First-principles data

A neutral vacant Si site (next to 4 Ge) in GeSi2 [I-4m2, no. 119] (30-atom cell) was studied in PBEsol, where its mean outward shift of the defect site's first shell of neighbours equals -0.349 Å and its largest shift of a host atom equals 0.382 Å.
Within PBE, a sheet of Ge4TeSe3 is found to have an ionization potential of 4.39 eV.
The (110) surface of zinc-blende BP [F-43m] (6.4 Å film) was studied in PBE+D3(BJ), where its calculated smallest direct gap equals 1.561 eV. As measured, BP (F-43m) has a smallest direct gap of 4.25 eV (film, photo- and electroreflectance).
Ba2Se3S [Pc, no. 7] was studied in LDA, where its energy of formation equals -1.46 eV per atom.
Within PBEsol, a neutral Sc antisite on the Al site (site 2 of 2) in Sc3InAl2N6 [C2, no. 5] (36-atom cell, from the pure elements) is found to have a defect formation energy of -1.54 eV.
HfZrTi2S8 [Pm, no. 6] was studied in PBEsol, where its lattice constant a equals 6.390 Å, its lattice constant b equals 3.648 Å and its lattice constant c equals 9.854 Å.
a (111)-oriented cubic Mg2Sn surface (7.9 Å film) was studied in r2SCAN, where its surface energy equals 0.51 J/m².
Within HSE06@PBE, a sheet of 10H-PbI2 [P3m1] (3 layers) is found to have an electron affinity of 3.69 eV.